When KLaO2 (space group R-3m) is calculated with LAK, the calculated electronic band gap is 4.26 eV. When HfSiC2 (space group P3m1) is calculated with HSE06@PBE, the calculated electronic band gap is 1.94 eV. We ran rSCAN on B2PSb (space group P-4m2) (at 2 GPa) and found that its mean atomic volume is 14.3 Å³ per atom. When TiPdSi (space group F-43m) is calculated with PET-OMAD-S (machine-learned potential), the E_form is -0.69 eV/atom. When defect chalcopyrite mercury thiogallate is calculated with LDA, the electron effective mass m* is 0.18 m_0. When GaTi2 (space group No. 194) ((0001) biaxial strain, ε = -3%) is calculated with MACE-MPA-0 (machine-learned potential), the strain energy E_s is 32.53 meV/atom and the ⟨σ_∥⟩ (tension positive) is -11.31 GPa. We ran revPBE on rock-salt NaCl (space group Fm-3m) and found that its electron effective mass m* is 0.41 m_0. We ran GW (G0W0@PBE) on InAl2P3 (space group I-4m2) and found that its calculated electronic band gap is 2.23 eV. When rubidium bromide (RbBr) (space group No. 225) (with the lattice vectors of RbCl) is calculated with PBE0@PBE, the calculated electronic band gap is 6.64 eV. Experimentally, unstrained RbBr (Fm-3m) has a band gap of 7.2 eV. When beta-Sn (space group I41/amd) (-2.4% biaxial strain in the (001) plane, other dimensions held) is calculated with r2SCAN, the ab-plane ρ × λ is 8.304 10⁻¹⁶ Ω m² and the ρ_0 × λ (∥ c) is 9.218 10⁻¹⁶ Ω m². When wurtzite magnesium telluride is calculated with HSE06@PBE, the calculated E_g (direct) is 3.279 eV. Measurements on MgTe (P63mc) find a band gap of 3.49 eV (β, wurtzite, direct). When cubic BaF2 (space group Fm-3m) (+2.4% uniaxial strain along [001]) is calculated with PBEsol, the strain energy E_s is 2.031 meV/atom and the uniaxial normal stress (compression negative) is 1.598 GPa. When double perovskite cesium silver indium bromide is calculated with WC, the speed of sound (longitudinal, polycrystalline) is 3.016 km/s, the S-wave velocity of the polycrystalline material is 1.538 km/s and the θ_D from the mean sound velocity is 160.1 K. When CaAl2Si2-type BaMg2As2 (space group P-3m1) is calculated with HSEsol, the calculated electronic band gap is 1.66 eV. We ran PBEsol on Al3CuIr (space group No. 156) and found that its mean atomic volume is 15.2 Å³ per atom. When ScLa3P4 (space group No. 221) is calculated with PBEsol, the Voigt–Reuss–Hill shear modulus is 47.03 GPa, the VRH Young's modulus is 117.8 GPa, the largest normal-mode wavenumber at the simulation cell's Brillouin-zone center is 259.0 cm⁻¹, the Hill-averaged Poisson ratio is 0.253, the speed of sound (longitudinal, polycrystalline) is 5.391 km/s and the S-wave velocity of the polycrystalline material is 3.099 km/s.